Within r²SCAN, Cr$_2$Te$_3$ (P$\bar{3}$1c, no. 163) is found to have a max. atomic moment of 3.37 μ_B, a saturation magnetization of 0.55 T, a magnitude of the spin polarization at the Fermi level of 76 % and a ferromagnetic stabilization energy relative to the lowest competing magnetic order of 34 meV per magnetic atom. Measurements on Cr2Te3 (P-31c) find an ordered moment of 2.1 μB (for Cr, neutron diffraction) and a net moment of 0.8 μB/atom (from magnetisation measurements).
EuMgGa (Pnma, no. 62) was studied in PBE, where its max. atomic moment equals 6.78 μ_B, its saturation magnetization equals 0.00 T, its magnitude of the spin polarization at the Fermi level equals 0.0 % and its ferromagnetic stabilization energy relative to the lowest competing magnetic order equals -7 meV per magnetic atom.
Cr$_5$O$_6$ (Cmmm, no. 65) was studied in r²SCAN+U, where its max. atomic moment equals 2.97 μ_B, its saturation magnetization equals 0.00 T, its magnitude of the spin polarization at the Fermi level equals 0.0 % and its ferromagnetic stabilization energy relative to the lowest competing magnetic order equals -117 meV per magnetic atom.
TaPt$_2$Zn (I4/mmm, no. 139) was studied in r²SCAN, where its max. atomic moment equals 0.27 μ_B, its saturation magnetization equals 0.14 T, its magnitude of the spin polarization at the Fermi level equals 6 % and its ferromagnetic stabilization energy relative to the lowest competing magnetic order equals 9 meV per magnetic atom.
CoPdHg$_8$ (Pm$\bar{3}$m, no. 221) was studied in r²SCAN, where its max. atomic moment equals 1.42 μ_B, its saturation magnetization equals 0.00 T, its magnitude of the spin polarization at the Fermi level equals 0.0 % and its ferromagnetic stabilization energy relative to the lowest competing magnetic order equals -68 meV per magnetic atom.
CsMn2Cd2As3 (P63/mmc) was studied in r²SCAN+rVV10, where its max. atomic moment equals 4.12 μ_B, its saturation magnetization equals 0.00 T and its ferromagnetic stabilization energy relative to the lowest competing magnetic order equals -194.3 meV per magnetic atom.
Within r²SCAN+U, Mn$_2$OCl$_2$ (Fdd2, no. 43) is found to have a max. atomic moment of 4.07 μ_B, a saturation magnetization of 0.00 T and a ferromagnetic stabilization energy relative to the lowest competing magnetic order of -58.9 meV per magnetic atom.
ReI$_2$Cl$_2$ (Fdd2, no. 43) was studied in r²SCAN+rVV10, where its max. atomic moment equals 1.55 μ_B, its saturation magnetization equals 0.00 T and its ferromagnetic stabilization energy relative to the lowest competing magnetic order equals -36 meV per magnetic atom.
Within r²SCAN, BaMo$_3$O$_3$N$_2$ (P$\bar{4}$m2, no. 115) is found to have a max. atomic moment of 0.69 μ_B, a saturation magnetization of 0.00 T, a magnitude of the spin polarization at the Fermi level of 0.0 % and a ferromagnetic stabilization energy relative to the lowest competing magnetic order of -91 meV per magnetic atom.
MnPt$_3$O$_4$ (Cmmm, no. 65) was studied in r²SCAN+U, where its max. atomic moment equals 4.13 μ_B, its saturation magnetization equals 0.00 T and its ferromagnetic stabilization energy relative to the lowest competing magnetic order equals -22 meV per magnetic atom.
FeRh3N (P4/mmm) was studied in PBE, where its max. atomic moment equals 2.54 μ_B, its saturation magnetization equals 0.00 T, its magnitude of the spin polarization at the Fermi level equals 0.0 % and its ferromagnetic stabilization energy relative to the lowest competing magnetic order equals -38 meV per magnetic atom.
V$_3$GaN (I4mm, no. 107) was studied in r²SCAN, where its max. atomic moment equals 0.57 μ_B, its saturation magnetization equals 0.00 T, its magnitude of the spin polarization at the Fermi level equals 0.0 % and its ferromagnetic stabilization energy relative to the lowest competing magnetic order equals -16.8 meV per magnetic atom.
Within r²SCAN, EuNiIn$_2$ (Cmcm, no. 63) is found to have a max. atomic moment of 6.78 μ_B, a saturation magnetization of 0.93 T, a magnitude of the spin polarization at the Fermi level of 47 % and a ferromagnetic stabilization energy relative to the lowest competing magnetic order of 15 meV per magnetic atom.
ZnVS$_2$ (R$\bar{3}$m, no. 166) was studied in r²SCAN, where its max. atomic moment equals 2.35 μ_B, its saturation magnetization equals 0.00 T and its ferromagnetic stabilization energy relative to the lowest competing magnetic order equals -132.9 meV per magnetic atom.
Zr3PbH (Pm-3m) was studied in r²SCAN, where its max. atomic moment equals 0.09 μ_B, its saturation magnetization equals 0.10 T, its magnitude of the spin polarization at the Fermi level equals 33 % and its ferromagnetic stabilization energy relative to the lowest competing magnetic order equals 3 meV per magnetic atom.
Within r²SCAN, NbVS2 (Pnnm) is found to have a max. atomic moment of 1.85 μ_B, a saturation magnetization of 0.00 T and a magnitude of the spin polarization at the Fermi level of 0.0 %.
Within r²SCAN+U, La$_3$CoO$_6$ (Cmc2$_1$, no. 36) is found to have a max. atomic moment of 2.78 μ_B, a saturation magnetization of 0.29 T and a ferromagnetic stabilization energy relative to the lowest competing magnetic order of 1 meV per magnetic atom.
Within PBE+U, CoCrVO5 (C2/c) is found to have a max. atomic moment of 2.54 μ_B, a saturation magnetization of 0.00 T and a ferromagnetic stabilization energy relative to the lowest competing magnetic order of -12 meV per magnetic atom.
Within r²SCAN, Rb$_2$CrH$_5$ (P4/mmm, no. 123) is found to have a max. atomic moment of 2.20 μ_B, a saturation magnetization of 0.00 T and a ferromagnetic stabilization energy relative to the lowest competing magnetic order of -51 meV per magnetic atom.
Within r²SCAN+U+rVV10, Ca$_7$Fe$_2$O$_{10}$ (R$\bar{3}$m, no. 166) is found to have a max. atomic moment of 3.69 μ_B, a saturation magnetization of 0.00 T and a ferromagnetic stabilization energy relative to the lowest competing magnetic order of -125 meV per magnetic atom.
Within r²SCAN+U, TlMnZrF$_7$ (Cmcm, no. 63) (remark: the magnetic order is undecided) is found to have a max. atomic moment of 4.30 μ_B, a saturation magnetization of 0.00 T and a ferromagnetic stabilization energy relative to the lowest competing magnetic order of 0.0 meV per magnetic atom.
SrEu$_3$O$_4$ (Pm$\bar{3}$m, no. 221) was studied in r²SCAN, where its max. atomic moment equals 6.67 μ_B, its saturation magnetization equals 1.87 T, its magnitude of the spin polarization at the Fermi level equals 86 % and its ferromagnetic stabilization energy relative to the lowest competing magnetic order equals 26 meV per magnetic atom.
Within r²SCAN, Rb4CrTe3 (Cmcm) is found to have a max. atomic moment of 3.59 μ_B, a saturation magnetization of 0.00 T and a ferromagnetic stabilization energy relative to the lowest competing magnetic order of 0.0 meV per magnetic atom.
Within r²SCAN+U+rVV10, WMoCl$_6$ (P2/c, no. 13) is found to have a max. atomic moment of 2.13 μ_B, a saturation magnetization of 0.00 T and a ferromagnetic stabilization energy relative to the lowest competing magnetic order of -28 meV per magnetic atom.